* La3TiO6 (space group P3m1): DFT-PBE density of states within about 0.2 eV of the Fermi energy 0.267 states/eV per atom, spin polarization P close to the Fermi level 99.99 %, largest local spin magnetic moment μ_spin 0.859 Bohr magnetons
* CoFe (space group P2₁/m): RPBE total magnetic moment per atom 2.26 μB/atom; vs lab value: CoFe (Pm-3m): saturation moment per atom 2.5 μB (0 K)
* WNbTe₄ (space group P2₁/m): PBE+D3(BJ) ⟨dNN⟩ (Nb site, 8-fold coordination) 2.846 Å
* NaTaSe₃ (space group R3c): MACE-MPA-0+D3(BJ) (machine-learned potential) (remark: without LO-TO splitting) top zone-centre optical mode 265 cm-1
* HfVO₄ (space group P2₁/c): DFT-PBE largest local spin magnetic moment μ_spin 0.999 Bohr magnetons
* Zn4SSe2Te (space group Pmm2), -1% uniaxial strain along [100]: DFT-PBE effective mass of electrons 0.11 m₀
* ordered Sr₀.₅Ba₀.₅HfO₃ (space group P4/mmm), +1.6% biaxial strain in the (110) plane: PBE0@PBE calculated bandgap 5.91 eV
* Ag3Ni3Sn2 (space group P4mm): revPBE density of states within about 0.2 eV of the Fermi energy 0.620 states/eV per atom
* EuHg2O2F2 (space group P4/mbm): PBE+U mean atomic volume 17.9 Å³/atom
* Co₃Au (space group Pm-3m): PET-OMat-S (machine-learned potential) longitudinal sound velocity vl (polycrystalline) 4.924 km/s, transverse wave speed cT in a polycrystalline solid 2.671 km/s, θD from the mean sound velocity 380.7 K
* Ge₅Si₂C (space group P3m1), -3% uniaxial strain along [11-20]: MACE-MPA-0 (machine-learned potential) elastic strain energy 5.447 meV/atom, applied uniaxial stress (σ > 0 for tension) -2.871 GPa
* K₂SiF₆ (space group Fm-3m), +1% biaxial strain in the (111) plane: DFT (LDA) unit cell dimension a 7.817 Å, density 3.064 g cm⁻³, average distance from each atom to its closest neighbor 1.932 Å, minimum distance from K to its nearest neighbors 2.760 Å, distance from K to its farthest first-shell neighbor 2.792 Å, lattice strain Δd/d0 of the (111) planes -0.853 %; vs lab value: unstrained K2SiF6 (Fm-3m): a = 8.142 Å (diffraction); unstrained K2SiF6 (cubic, Fm-3m): density 2.665 g/cm³ (290 K)
* B2 HfCo (space group Pm-3m), at 12 GPa: MS2 (remark: not the ground state; doubtful) total magnetic moment per atom 0.50 μB/atom
* fcc Ag: DFT-r2SCAN mean atomic volume 17.3 Å³/atom; vs lab value: volume 16.87 Å³/atom (diffraction)
* SnCO₄ (space group P2₁): RPBE+D3 (remark: doubtful: it includes the strain energy of another functional's geometry) E_form -1.12 eV/atom
* PtAu (space group R-3m), +0.8% biaxial strain in the (0001) plane: DFT-PBE calculated bandgap 0.00 eV; vs lab value: unstrained Au0.5Pt0.5 (alloy): band gap 0 eV (metallic, no gap)
* ordered Ga₀.₅Al₀.₅N (space group P3m1), -1% biaxial strain in the (0001) plane: GW (G0W0@PBEsol) calculated minimum direct energy gap 4.356 eV
* ordered Hf₀.₅Zr₀.₅Si₀.₅Ge₀.₅O₄ (space group I-4m2), -1.5% uniaxial strain along [110]: HSE06@PBE calculated bandgap 6.65 eV
* CoPd5Bi2 (space group Pmma): DFT-PBE largest local spin magnetic moment μ_spin 1.790 Bohr magnetons
* LaYH₆O₆ (space group P-6), +2.4% biaxial strain in the (0001) plane: DFT-r2SCAN calculated bandgap 4.23 eV
* KSc₃VP₄ (space group P-43m): PET-OMat-S (machine-learned potential) Hill shear modulus 3.33 GPa, VRH Young's modulus 9.75 GPa, elastic stiffness c11 65.27 GPa, elastic stiffness c12 36.82 GPa, elastic stiffness c44 0.43 GPa
* high quartz (SiO₂), -4.5% uniaxial strain along [1-100]: GLLB-SC calculated bandgap 9.59 eV; vs lab value: unstrained SiO2 (quartz, P3121): band gap 9.0 eV (approximate)
* MgSiN₂ (space group P3m1), at 3 GPa: GW (G0W0@PBE) calculated bandgap 2.95 eV; vs lab value: MgSiN2 (Pna21) at ambient pressure: band gap 5.6 eV (X-ray emission and absorption)
* BaCdBiF (space group P4/nmm): DFT-r2SCAN (remark: doubtful: the cell is unstable against strain in DFT) elastic stiffness c44 15.34 GPa
* CuAlPBr, nanosheet, -1% biaxial strain in its plane: DFT (LDA) elastic strain energy 0.959 meV/atom, average in-plane stress σ2D (+ tensile, − compressive) -0.694 N/m
* WP2 (space group C2/m), -1.5% biaxial strain in the (001) plane, other dimensions held: PET-OMat-S (machine-learned potential) elastic strain energy 7.959 meV/atom, average in-plane stress (tensile positive) -5.936 GPa
* ordered AlAs₀.₅Sb₀.₅ (space group P-4m2): DFT-HSE06 calculated minimum direct energy gap 1.389 eV
* La₂Ti₂O₇ pyrochlore, +2% biaxial strain in the (110) plane: DFT (LDA) calculated bandgap 2.70 eV; vs lab value: unstrained La2Ti2O7 (P21): optical gap 4.0 eV
* cubic CsSnCl₃ (space group Pm-3m): HSE06@PBE calculated minimum direct energy gap 1.323 eV; vs lab value: band gap 2.83 eV (cubic perovskite, powder, 300 K, UV-visible diffuse reflectance)
* HfTa₂C₃ (space group Immm): PET-OMAD-S (machine-learned potential) (remark: without LO-TO splitting) top zone-centre optical mode 655 cm-1
* Al3Ta3N8 (space group Pm), +0.75% biaxial strain in the (001) plane: DFT-PBEsol reciprocal of the direction-averaged inverse hole effective mass 1.284 m₀, elastic strain energy 0.924 meV/atom, average in-plane stress (tensile positive) 1.550 GPa
* CoPt₂NiAl₄ (space group Amm2), +4.5% biaxial strain in the (001) plane: DFT-PBEsol (remark: doubtful) distance from Al to its farthest first-shell neighbor 3.107 Å